Bulk modulus, by material and method

LaH3 (Fm-3m): calculated: r2SCAN 81 GPa; PBEsol 85.71 GPa | measured: 90 GPa
tetragonal perovskite PbTiO3: calculated: PBE 64.03 GPa; PBEsol 74.34 GPa; r2SCAN 73 GPa | measured: 81.56 GPa; 82.4 GPa (tetragonal perovskite, 298 K, Birch-Murnaghan fit with K0' fixed at 4, high-pressure X-ray diffraction)
CaMg2Bi2 (P-3m1): calculated: PBEsol 38.25 GPa; SevenNet-l3i5+D3(BJ) (machine-learned potential) 39.58 GPa; LDA 42.14 GPa | measured: 37 GPa (synchrotron XRD in a diamond anvil cell); 36 GPa (resonant ultrasound spectroscopy)
BaV2O6 (C222): calculated: r2SCAN 56 GPa; r2SCAN+rVV10 61 GPa | measured: 50 GPa (powder X-ray diffraction in a diamond anvil cell below 4 GPa)